Simulation summary

compound, space group, system, experimental value, functional, remark, result
L12 MgAg3, Pm-3m, +1% biaxial strain in the (001) plane, unstrained MgAg3 (Pm-3m): volume 17.34 Å³/atom (diffraction), optB88-vdW, -, average volume per atom 18.0 A^3/atom
CaMg₇Sn₄, P4̄3m, -, -, PET-OMAD-S+D3(BJ) (machine-learned potential), without LO-TO splitting, top zone-centre optical mode 264 cm⁻¹